Ba2SnMo2N4 [P21]
functional: r2SCAN meta-GGA
average volume per atom: 20.9 Å^3/atom

Ce1 Cs2 F6 [C2/c]
functional: r2SCAN+rVV10
average volume per atom: 18.9 Å^3/atom

ZnRh2SnO6 [P21]
functional: r2SCAN+rVV10
average volume per atom: 11.3 Å^3/atom

Zr5Ge3 [P63/mcm]
functional: r2SCAN meta-GGA
average volume per atom: 19.9 Å^3/atom

Cd2 Mn3 O8 [C2/m]
functional: r2SCAN+U
average volume per atom: 11.3 Å^3/atom
observed: volume = 11.22 Å³/atom (diffraction)

Bi1 F1 Ni1 O2 [Cm]
functional: r2SCAN+rVV10
average volume per atom: 12.7 Å^3/atom

Al2 Fe1 Ni1 S5 [C2/m]
functional: r2SCAN+rVV10
average volume per atom: 18.5 Å^3/atom

Hf1 N1 Zn1 [P3m1]
functional: r2SCAN meta-GGA
average volume per atom: 13.3 Å^3/atom